CSi7 (Pmm2) / DFT (PBE) / atomic volume 17.5 Å3/atom
NbTaLi2O6 (R3, #146) / PET-OMAD-S (machine-learned potential) / atomic volume 11.1 Å3/atom
WTiO5 (I4mm, #107), external pressure of 10 GPa / DFT (PBE) / atomic volume 16.5 Å3/atom
Ti (P6/mmm), +1% uniaxial strain along [11-20] / spline MEAM (force field) / atomic volume 17.3 Å3/atom; vs measured: unstrained Ti (P63/mmc): volume 17.66 Å³/atom (diffraction)
FeAlO3 (R32), at 4 GPa / PET-OMat-S (machine-learned potential) / atomic volume 9.5 Å3/atom; vs measured: FeAlO3 (Pna21) at ambient pressure: volume 9.85 Å³/atom (298 K, diffraction)
Ni2ZnHgSb4 (P-3m1) / DFT (PBEsol) / atomic volume 20.5 Å3/atom
Sn2SiGeO8 (I-4, #82) / rigid-ion Morse (force field) / atomic volume 10.5 Å3/atom
NbVMoO8 (Cm), +2% uniaxial strain along [001] / r2SCAN meta-GGA / atomic volume 13.6 Å3/atom
51R-SiC (R3m), +1.5% uniaxial strain along [0001] / r2SCAN meta-GGA / atomic volume 10.5 Å3/atom; vs measured: unstrained SiC (51-layer polytype, R3m): volume 10.34 Å³/atom (diffraction)
GaAl3N4 (Pm-3m, #221), external pressure of 3 GPa / DFT (PBEsol) / atomic volume 8.5 Å3/atom
rutile (titanium dioxide), under uniaxial strain of -0.75% in the [001] direction / WC / atomic volume 10.3 Å3/atom; vs measured: unstrained TiO2 (P42/mnm): volume 10.38 Å³/atom (diffraction)
GaInN2 (P-4m2, #115) / DFT (PBE) / atomic volume 13.9 Å3/atom
AgNaSe (P4/nmm, #129), (001)-plane biaxial strain: +1.5% / MACE-MPA-0 (machine-learned potential) / atomic volume 22.7 Å3/atom
Sn2GeSi3N8 (Pm), +1.2% biaxial strain in the (001) plane / SevenNet-l3i5 (machine-learned potential) / atomic volume 13.1 Å3/atom
NbTaN2 (Pmm2, #25) / DFT (PBEsol) / atomic volume 10.6 Å3/atom
RbCSeF3 (P21/c, #14) / DFT (PBEsol) / atomic volume 21.8 Å3/atom